{"formula": "half-Heusler AlLiSi", "xc": "DFT-r2SCAN", "volume [Å³/atom]": 17, "measured": "volume = 17.38 Å³/atom (diffraction)"}
{"formula": "hexagonal TaWTiC", "sg": "#187", "xc": "DFT-r2SCAN", "volume [Å³/atom]": 14}
{"formula": "TiTaAl2", "sg": "Pmmm", "xc": "DFT-PBE", "volume [Å³/atom]": 16}
{"formula": "alpha-B", "sg": "R-3m", "case": "-1.6% biaxial strain in the (10-10) plane", "xc": "PET-OMAD-S (machine-learned potential)", "volume [Å³/atom]": 7, "measured": "unstrained B (R-3m): volume = 7.32 Å³/atom (diffraction)"}
{"formula": "RuCoGa2", "sg": "P4/mmm", "xc": "PET-OMAD-S (machine-learned potential)", "volume [Å³/atom]": 12}
{"formula": "cubic Zn4TeSe3", "sg": "#215", "xc": "PET-OMAD-S (machine-learned potential)", "volume [Å³/atom]": 24}
{"formula": "trigonal Mg2BaP2", "sg": "#164", "xc": "DFT-PBEsol", "volume [Å³/atom]": 25}
{"formula": "InGaN2", "sg": "P3m1", "xc": "DFT-PBEsol", "volume [Å³/atom]": 13}